Simulation summary

Formula  Space group  Case  Theory  Remark  Result  lab value
(112̄0)-oriented BeB₂O₄ surface  R3̄  -  r2SCAN  -  ionization potential (IP) 5.8 eV  -
alpha-NiMoO₄  C2/m  -  r2SCAN+U+rVV10  the magnetic order is undecided  max. atomic moment 1.69 μB; μ0M 0.32 T; lowest energy among non-FM spin configurations, referenced to FM 0.0 meV per magnetic atom  ordered moment 1.45 μB (for Ni, 1.5 K, neutron powder diffraction)
Sc₂Se₃  R3̄m  element: Se  r2SCAN+D4  -  surface selenium vacancy formation energy 4.04 eV  -
PbSnSeS  Cm  -  HSE06  -  calculated band-gap energy 1.3 eV  -
NiScAlO₄  P4₁22  -  r2SCAN+U  -  G 96 GPa; modulus of elasticity in tension 249 GPa  -
Ni3Cu  I4/mmm  -  r2SCAN  -  G 88 GPa; modulus of elasticity in tension 232 GPa  -
CdZnTe2  P-4m2  -  HSEsol  -  calculated band-gap energy 1.8 eV  -
(100)-oriented NaCl-type MnN surface  -  -  r2SCAN  on (100), O next to Mn, H to N  final-state energy for H₂O dissociation onto adjacent sites (r2SCAN) -0.01 eV  -
BaSrAg4Si2S8  P222  -  r2SCAN+rVV10  -  formation energy from the elements -1.1 eV/atom  -
LaNb4S8  P63/mmc  (0001) surface  r2SCAN  -  γ_surf 0.7 J/m^2  -
CuGeSiO₅  Pnma  -  r2SCAN+U+rVV10  -  density 4.24 g/cc; formation energy with respect to competing phases 75 meV atom⁻¹  -
MgZn₂SnPN₅  P2₁  -  r2SCAN+rVV10  -  density 5.35 g/cc; formation energy with respect to competing phases 14 meV atom⁻¹; cohesive energy of the solid 4.20 eV/atom  -